Compound	Symmetry	System	Method	Remark	Result	measured
orthorhombic HfSnGe2O8	Imm2	-	r2SCAN	-	harmonic average of the effective mass of holes over crystal directions 1.590 m₀	-
ZrS	I41md	-	GFN1-xTB (tight binding)	-	average volume per atom 19.9 Å³/atom	ZrS (P4/nmm): volume = 19.88 Å³/atom (diffraction)
trigonal LiIrTe2	P-3m1	-	r2SCAN	-	conduction-band effective mass 0.52 m₀	-
trigonal In2Se	P-3m1	-	PBEsol	-	DOS within ~0.2 eV of E_F 0.311 states/eV per atom; Fermi-surface average of v_F 9.128 10⁵ m/s; Voigt–Reuss–Hill shear modulus 17.30 GPa; Hill Young's modulus E_H 44.86 GPa; elastic modulus C11 59.12 GPa; elastic modulus C12 13.16 GPa	-
trigonal SrZrAu2Zn2	P-3m1	-	HSE06	without LO-TO splitting	highest optical phonon frequency at Γ 188 cm⁻¹	-
monoclinic CdAu2F8	C2/m	keeping the MgAu2F8 lattice	rVV10	-	lowest zone-centre optic mode frequency (negative when imaginary) -58.57 cm⁻¹	-
rhombohedral Sc2SnO	R-3m	-	PBEsol	-	elastic modulus C13 73.08 GPa; elastic modulus C33 199.7 GPa; elastic modulus C44 53.49 GPa; orientationally averaged unscreened plasma frequency 4.935 eV; intraband plasma frequency ω_p (E ∥ ab) 5.716 eV; direction-averaged ρλ 12.58 10⁻¹⁶ Ω m²	-
trigonal Sr3Ga3Ge2SbO14	P321	-	SevenNet-l3i5 (machine-learned potential)	-	Voigt–Reuss–Hill shear modulus 40.52 GPa; Hill Young's modulus E_H 106.2 GPa; elastic modulus C11 133.5 GPa; elastic modulus C12 64.94 GPa; elastic modulus C13 67.28 GPa; elastic modulus C33 180.5 GPa	-
monoclinic Ta2Se3	P21/m	under biaxial strain of +2.4% in the (100) plane	r2SCAN	-	longest Ta bond length in the first coordination shell 3.215 Å; strain perpendicular to the (100) plane -1.032 %	-
tetragonal Zr2InAl	P4/mmm	under biaxial strain of +0.5% in the (100) plane	HISS	-	lowest zone-centre optic mode frequency (negative when imaginary) 103.0 cm⁻¹	-
chalcopyrite ZnGeP2	-	under biaxial strain of -1.5% in the (001) plane	PET-OMat-S+D3(BJ) (machine-learned potential)	-	average volume per atom 19.4 Å³/atom	unstrained ZnGeP2 (I-42d): volume = 20.05 Å³/atom (diffraction)
PdPt2TeS5	Cm	-	r2SCAN+D3(BJ)	-	average distance between Pt and its 6 nearest neighbours 2.437 Å; average distance between Pd and its 6 nearest neighbours 2.514 Å	-